{"compound": "cubic YP", "space_group": "Fm-3m", "method": "DFT-PBEsol", "bulk modulus B0 [GPa]": 92}
{"compound": "tetragonal ordered WGe0.5Si1.5", "space_group": "I41md", "method": "MACE-MPA-0 (machine-learned potential)", "bulk modulus B0 [GPa]": 270}
{"compound": "KFeHf2O6", "space_group": "Pmmm", "method": "PET-OMat-S (machine-learned potential)", "remark": "without LO-TO splitting", "highest optical phonon frequency at Γ [cm-1]": 710}
{"compound": "orthorhombic Sn11VO24", "space_group": "Pmm2", "system": "on the lattice of Zr11VO24", "method": "DFT-PBE", "nearest-neighbor distance averaged over all atoms [Å]": 2.014, "average distance from the Sn site to the atoms in its nearest-neighbour shell [Å]": 2.222}
{"compound": "trigonal InGa2BP4", "space_group": "P3m1", "system": "P3m1 order with 20% unlike pairs", "method": "DFT-PBE", "atomic volume [Å³ per atom]": 19.8}
{"compound": "Cu2GaAlTe4", "space_group": "I-4", "method": "DFT-PBEsol", "hole conductivity effective mass (directional harmonic mean) [m0]": 0.164}
{"compound": "SnBiSbTe4", "system": "nanosheet", "method": "HSE06@PBE", "calculated smallest direct gap [eV]": 1.036}
{"compound": "Heusler Ru2FeSn", "experimental value": "ordered moment 3.16 μB (for Fe, at 15 K, by neutron diffraction, on a powder)", "method": "DFT-PBE", "density of electronic states g(E) within roughly 0.2 eV on either side of the Fermi level [states/eV per atom]": 0.556, "mean Fermi velocity ⟨vF⟩ [10⁵ m/s]": 3.685, "spin polarisation near the Fermi level [%]": 58.09, "largest local spin magnetic moment μ_spin [μ_B]": 3.106}
{"compound": "orthorhombic NbTiSiGe", "space_group": "Pmmm", "system": "on the lattice of ZrTiSiGe", "method": "DFT-PBEsol", "calculated band gap Eg [eV]": 0.00}
{"compound": "monoclinic ordered Hf0.5Ti0.5MoC2", "space_group": "C2/m", "system": "-1% uniaxial strain along [010]", "method": "DFT (r2SCAN)", "largest C–ligand distance in the first coordination shell [Å]": 2.346, "strain averaged over the two transverse directions [%]": 0.237}
{"compound": "orthorhombic MgGeN2", "space_group": "Pna21", "experimental value": "MgGeN2 (Pna21): band gap 4.28 eV (film, optical transmittance)", "method": "r2SCAN+D3(BJ)", "calculated band gap Eg [eV]": 3.35}
{"compound": "tetragonal GeSi2C3", "space_group": "I-4m2", "method": "PBE0@PBE", "calculated smallest direct gap [eV]": 3.707}
{"compound": "monoclinic HfPtSe2Te2", "space_group": "P2/m", "system": "at 4 GPa", "method": "r2SCAN+rVV10", "calculated band gap Eg [eV]": 0.00}
{"compound": "Si4C3Ge", "space_group": "Pm", "system": "-2% biaxial strain in the (001) plane", "method": "DFT-PBEsol", "density of electronic states g(E) within roughly 0.2 eV on either side of the Fermi level [states/eV per atom]": 0.123, "energy difference ΔE with respect to the unstrained lattice [meV per atom]": 8.252, "mean in-plane stress σ∥ (positive = tensile) [GPa]": -5.502}
{"compound": "orthorhombic TaWMo", "space_group": "Fmm2", "system": "+1.5% uniaxial strain along [100]", "method": "EAM (force field)", "atomic volume [Å³ per atom]": 16.5}
{"compound": "L10 FeNi", "experimental value": "Fe0.5Ni0.5 (alloy, Fm-3m): ordered moment 2.54 μB (single crystal, for Fe, 300 K, disordered, neutron scattering)", "method": "DFT (LDA)", "density of electronic states g(E) within roughly 0.2 eV on either side of the Fermi level [states/eV per atom]": 0.666, "mean Fermi velocity ⟨vF⟩ [10⁵ m/s]": 4.457, "spin polarisation near the Fermi level [%]": -41.78, "largest local spin magnetic moment μ_spin [μ_B]": 2.548}
{"compound": "tetragonal Hf2NbN3", "space_group": "I4/mmm", "system": "-2.4% uniaxial strain along [001]", "method": "DFT (r2SCAN)", "atomic volume [Å³ per atom]": 11.1}
{"compound": "Nb3VC3Si", "space_group": "P3m1", "method": "DFT-PBE", "atomic volume [Å³ per atom]": 12.0}
{"compound": "rhombohedral CdMnSSe", "space_group": "R3m", "system": "-1% biaxial strain in the (0001) plane", "method": "DFT-PBEsol", "density of electronic states g(E) within roughly 0.4 eV on either side of the Fermi level [states/eV per atom]": 0.210, "largest local spin magnetic moment μ_spin [μ_B]": 4.102, "energy difference ΔE with respect to the unstrained lattice [meV per atom]": 1.508, "mean in-plane stress σ∥ (positive = tensile) [GPa]": -1.105}
{"compound": "rock-salt CaTe", "space_group": "Fm-3m", "system": "+2% uniaxial strain along [001], other dimensions held", "method": "DFT (r2SCAN)", "calculated smallest direct gap [eV]": 3.040}
{"compound": "tetragonal Ba2TiSnO6", "space_group": "P4/mmm", "method": "DFT-PBE", "calculated smallest direct gap [eV]": 1.919}
{"compound": "TlSe-type TlInS2", "space_group": "I4/mcm", "experimental value": "TlInS2 (P63/mmc): volume 23.63 Å³/atom (diffraction)", "method": "PET-OMAD-S (machine-learned potential)", "atomic volume [Å³ per atom]": 24.8}
{"compound": "orthorhombic ordered Sn0.25Si0.75O2", "space_group": "Fmm2", "method": "DFT-PBE", "remark": "doubtful", "hole conductivity effective mass (directional harmonic mean) [m0]": 1.832}
{"compound": "hexagonal ordered In0.5Ga0.5Se", "space_group": "P-6m2", "method": "PBE+D3(BJ)", "average electron effective mass [m0]": 0.08}